Task: estimate the PET-MAD-S 1.6 (machine-learned potential) result for the neutral titanium vacancy (V_Ti) (site 1 of 2) in hexagonal ZnPbTi4N2 [P-6m2, #187] (32-atom cell, chemical potentials of the pure elements) (remark: doubtful: it includes the strain energy of another functional's geometry).
Answer: formation energy 3.30 eV

Q: What does DFT (PBEsol) give for a substitutional hafnium impurity at the gold site (Hf_Au) in β-Ti3Au (1-in-8 replacement)?
A: The average DOS within approximately ±0.4 eV of the Fermi level is 1.203 states/eV per atom.

Q: What does HSEsol give for cubic cupric chromite [Fd-3m, #227] (remark: doubtful)?
A: The largest local spin magnetic moment μ_spin is 2.861 μ_B.
When CuCr2O4 (Fddd) is measured, the ordered moment is 2.61 μB (for Cr, 2 K, neutron powder diffraction).

Q: What does DFT (LDA) give for a sheet of Hf4ZrSe8Te2 [Cm] (1 layer)?
A: The WF is 5.25 eV.

Task: estimate the r2SCAN+rVV10 result for an orthorhombic SrGeOSe2(100) slab [P212121, #19] (film thickness 9.3 Å).
Answer: ionization potential (IP) 5.59 eV

Task: estimate the r2SCAN+D3(BJ) result for BiSbP2S2 [P1].
Answer: volume per atom 26.7 Å3/atom

Task: estimate the hybrid DFT (HSE06) result for the (100) surface of Hg2ZnTe3 [I-4m2] (6.7 Å film).
Answer: surface formation energy 0.19 J/m^2

Q: What does RPA@r2SCAN give for orthorhombic W2AlGe3 [Amm2, #38]?
A: The energy of mixing ΔE_mix (reference states: WGe2 and WAl2, both in space group I4/mmm) is -72.27 meV per atom.